{"formula": "Ruddlesden–Popper NaPrTiO4", "xc": "hybrid DFT (HSE06)", "remark": "4f levels left out", "computed minimum direct band gap [eV]": 4.37, "computed SOC-corrected band gap [eV]": 4.28}
{"formula": "Ag2GaAlTe4", "sg": "I-4", "xc": "hybrid DFT (HSE06)", "computed minimum direct band gap [eV]": 1.64}
{"formula": "CaTa3NbO11", "sg": "P6322", "xc": "hybrid DFT (HSE06)", "computed minimum direct band gap [eV]": 4.84}
{"formula": "monoclinic ZnBeSi2N4", "sg": "Pc", "xc": "hybrid DFT (HSE06)", "computed minimum direct band gap [eV]": 6.15, "volumetric mass density [g cm⁻³]": 4.17, "energy relative to competing phases [meV per atom]": 34}
{"formula": "Ge2TeSe", "sg": "R-3m", "xc": "hybrid DFT (HSE06)", "computed minimum direct band gap [eV]": 0.49, "computed SOC-corrected band gap [eV]": 0.38}
{"formula": "Sr3Ga4O9", "sg": "P-1", "xc": "hybrid DFT (HSE06)", "computed minimum direct band gap [eV]": 4.70, "computed SOC-corrected band gap [eV]": 4.64}
{"formula": "monoclinic Cu2HgSiTe2S2", "sg": "C2", "xc": "hybrid DFT (HSE06)", "computed minimum direct band gap [eV]": 1.01, "computed SOC-corrected band gap [eV]": 0.95}
{"formula": "rhombohedral potassium metaniobate", "sg": "R3m", "xc": "hybrid DFT (HSE06)", "computed minimum direct band gap [eV]": 4.50}
{"formula": "willemite (zinc orthosilicate)", "xc": "hybrid DFT (HSE06)", "computed minimum direct band gap [eV]": 4.83, "experiment": "band gap 5.4 eV (willemite)"}
{"formula": "In4GeAs2S", "sg": "I-4", "xc": "hybrid DFT (HSE06)", "computed minimum direct band gap [eV]": 0.46, "computed SOC-corrected band gap [eV]": 0.38}
{"formula": "In4Se3", "sg": "Pnnm", "xc": "hybrid DFT (HSE06)", "computed minimum direct band gap [eV]": 0.62, "experiment": "band gap 0.65 eV"}
{"formula": "orthorhombic BaRh2Ge4S6", "sg": "Pbca", "xc": "hybrid DFT (HSE06)", "computed minimum direct band gap [eV]": 2.06, "computed SOC-corrected band gap [eV]": 2.06}
{"formula": "cubic Zn2Ti3O8", "sg": "P4332", "xc": "DFT (r2SCAN)", "computed minimum direct band gap [eV]": 3.13}
{"formula": "orthorhombic Rb2TiO3 (rubidium metatitanate)", "sg": "Cmce", "xc": "hybrid DFT (HSE06)", "computed minimum direct band gap [eV]": 5.64}
{"formula": "2H-CuAlO2", "sg": "P63/mmc", "xc": "hybrid DFT (HSE06)", "computed minimum direct band gap [eV]": 3.93}
{"formula": "Zn2Ge2SbP3", "sg": "C2", "xc": "hybrid DFT (HSE06)", "computed minimum direct band gap [eV]": 1.42}
{"formula": "orthorhombic GeTa2O6", "sg": "Pnma", "xc": "hybrid DFT (HSE06)", "computed minimum direct band gap [eV]": 3.45}
{"formula": "RbPbBr3", "sg": "Pnma", "xc": "hybrid DFT (HSE06)", "computed minimum direct band gap [eV]": 3.76}
{"formula": "calcium metagermanate perovskite", "sg": "Pnma", "xc": "r2SCANh", "computed minimum direct band gap [eV]": 3.88, "volumetric mass density [g cm⁻³]": 5.21, "energy relative to competing phases [meV per atom]": 64, "experiment": "density 5.17 g/cm³ (perovskite)"}
{"formula": "rhombohedral ordered Hg0.5Cd0.5Te0.5Se0.5", "sg": "R3m", "xc": "hybrid DFT (HSE06)", "computed minimum direct band gap [eV]": 0.40, "computed SOC-corrected band gap [eV]": 0.10}
{"formula": "orthorhombic Sr2Ge", "sg": "Pnma", "xc": "hybrid DFT (HSE06)", "computed minimum direct band gap [eV]": 0.81, "computed SOC-corrected band gap [eV]": 0.81}
{"formula": "Ba4FeTaO8", "sg": "Cmmm", "xc": "hybrid DFT (HSE06)", "computed minimum direct band gap [eV]": 3.22}
{"formula": "monoclinic C6ON4", "sg": "P21/c", "xc": "hybrid DFT (HSE06)", "computed minimum direct band gap [eV]": 5.80}
{"formula": "Zn3Al2Se6", "sg": "C2", "xc": "hybrid DFT (HSE06)", "computed minimum direct band gap [eV]": 2.87, "computed SOC-corrected band gap [eV]": 2.75, "volumetric mass density [g cm⁻³]": 4.56, "energy relative to competing phases [meV per atom]": 17}
{"formula": "alpha-LiNbWO6", "xc": "hybrid DFT (HSE06)", "computed minimum direct band gap [eV]": 3.96, "computed SOC-corrected band gap [eV]": 3.87}
{"formula": "orthorhombic ordered MgGe0.5Si0.5N2", "sg": "Pmn21", "xc": "hybrid DFT (HSE06)", "computed minimum direct band gap [eV]": 4.00, "computed SOC-corrected band gap [eV]": 4.00, "volumetric mass density [g cm⁻³]": 3.85, "energy relative to competing phases [meV per atom]": 54}
{"formula": "defect chalcopyrite zinc gallium telluride", "xc": "hybrid DFT (HSE06)", "computed minimum direct band gap [eV]": 1.93, "computed SOC-corrected band gap [eV]": 1.57, "experiment": "band gap 1.35 eV (defect chalcopyrite, 298 K, structure uncertain), band gap 1.35 eV (defect chalcopyrite, 298 K, structure assignment uncertain)"}
{"formula": "BiRhTe", "sg": "P213", "xc": "hybrid DFT (HSE06)", "computed minimum direct band gap [eV]": 0.63}
{"formula": "In2SnSe", "sg": "I-42d", "xc": "hybrid DFT (HSE06)", "computed minimum direct band gap [eV]": 0.12, "computed SOC-corrected band gap [eV]": 0.00}
{"formula": "tetragonal Cs4Ca3F10", "sg": "I4/mmm", "xc": "hybrid DFT (HSE06)", "computed minimum direct band gap [eV]": 8.51}
{"formula": "orthorhombic ordered ZnTe0.8S0.2", "sg": "Imm2", "xc": "hybrid DFT (HSE06)", "computed minimum direct band gap [eV]": 1.89, "computed SOC-corrected band gap [eV]": 1.69, "volumetric mass density [g cm⁻³]": 5.34, "energy relative to competing phases [meV per atom]": 30}
{"formula": "CuBe2GaTe4", "sg": "I-4", "xc": "hybrid DFT (HSE06)", "computed minimum direct band gap [eV]": 1.87}